| Formula | Symmetry | Case | Theory | Remark | Result | experimental value |
|---|---|---|---|---|---|---|
| monoclinic Cd8SSe7 | #6 | - | DFT-LDA | - | theoretical maximum gap around the Fermi energy 0.460 eV; theoretical gap between the highest occupied and lowest unoccupied levels 0.460 eV | - |
| zinc-blende copper(I) chloride | #216 | Br_Cl center, sublattice concentration 1/16 | HSEsol | - | theoretical maximum gap around the Fermi energy 2.202 eV; theoretical gap between the highest occupied and lowest unoccupied levels 2.202 eV | undoped CuCl (F-43m): band gap 3.3 eV (approximate) |
| rhombohedral AlNi2Ti2Sb | #160 | - | HSE06 hybrid DFT | - | theoretical maximum gap around the Fermi energy 0.882 eV; theoretical gap between the highest occupied and lowest unoccupied levels 0.882 eV | - |
| trigonal SnTiS4 | #164 | S_Sn^{0} center, 24-atom simulation cell | DFT-LDA | - | theoretical maximum gap around the Fermi energy 0.203 eV; theoretical gap between the highest occupied and lowest unoccupied levels 0.203 eV | - |
| rhombohedral AlBNP | #160 | V_N^{0} center, 28-atom simulation cell | PBE+D3(BJ) | - | theoretical maximum gap around the Fermi energy 0.838 eV; theoretical gap between the highest occupied and lowest unoccupied levels 0.000 eV | - |
| monoclinic ZnMg2O3 | #11 | V_O^{0} center (next to 5 Mg and 1 Zn), 24-atom simulation cell | revTPSS | - | theoretical maximum gap around the Fermi energy 2.019 eV; theoretical gap between the highest occupied and lowest unoccupied levels 2.019 eV | - |
| trigonal Cd3S2Se | #156 | V_Se^{0} center (site 1 of 2), 36-atom simulation cell | r2SCAN+rVV10 | - | theoretical maximum gap around the Fermi energy 1.322 eV | - |
| In2Ge2O7 | Fd-3m | neutral Ge vacancy, 44-atom cell | DFT (PBE) | - | theoretical maximum gap around the Fermi energy 0.766 eV; theoretical gap between the highest occupied and lowest unoccupied levels 0.000 eV | undoped In2Ge2O7 (C2/m): band gap 4.43 eV |
| alpha-silicon nitride | - | C_N center (site 2 of 4), sublattice concentration 1/16 | B3LYP | doubtful: the run may have ended in a false, metastable or unconverged electronic or spin state | theoretical maximum gap around the Fermi energy 3.889 eV; theoretical gap between the highest occupied and lowest unoccupied levels 0.000 eV; total spin magnetic moment of the cell 0.000 μ_B; largest single-site spin moment (m_max) 0.000 μ_B | undoped Si3N4 (P31c): optical gap 5.6 eV (powder, diffuse reflectance edge) |
| rhombohedral GeSi7 | #160 | - | DFT-LDA | - | theoretical maximum gap around the Fermi energy 0.437 eV; theoretical gap between the highest occupied and lowest unoccupied levels 0.437 eV | - |
| tetragonal Hf2GeSiO8 | #119 | V_Hf^{0} center (site 2 of 2), 48-atom simulation cell | DFT (PBEsol) | - | theoretical maximum gap around the Fermi energy 4.481 eV; theoretical gap between the highest occupied and lowest unoccupied levels 0.000 eV | - |
| Bi5SbSeTe8 | - | nanosheet | HSEsol | - | theoretical maximum gap around the Fermi energy 1.242 eV; theoretical gap between the highest occupied and lowest unoccupied levels 1.242 eV | - |